First-principles data

When V$_{6}$MoFe (space group P4/mmm, no. 123) (under biaxial strain of +1.6% in the (001) plane) is calculated with PET-OMat-S (machine-learned potential), the volume is 13.5 Å³ per atom. When Pt$_{3}$PdCo$_{4}$ (space group P4mm, no. 99) is calculated with PBEsol, the volume is 12.8 Å³ per atom. We ran PET-OMat-S (machine-learned potential) on NiO (space group R-3m, no. 166) (uniaxial [1-100] strain of -0.75%) and found that its volume is 9.4 Å³ per atom. In experiments on unstrained NiO (Fm-3m), the volume is 9.11 Å³/atom (diffraction). When Rb3TaTe4 (space group I-43m) is calculated with AM05, the volume is 43.3 Å³ per atom. We ran r2SCAN on SrCuZnAs$_{2}$ (space group C2, no. 5) and found that its volume is 20.5 Å³ per atom. We ran HSEsol on Pd$_{5}$GaP (space group P4/mmm, no. 123) and found that its volume is 14.3 Å³ per atom. We ran PET-OMat-S (machine-learned potential) on MoWCr4 (space group Pmma) and found that its volume is 13.1 Å³ per atom. When VPd3 (space group Pm-3m) is calculated with TPSS, the volume is 14.5 Å³ per atom. As measured, VPd3 (I4/mmm) has a volume of 14.34 Å³/atom (diffraction).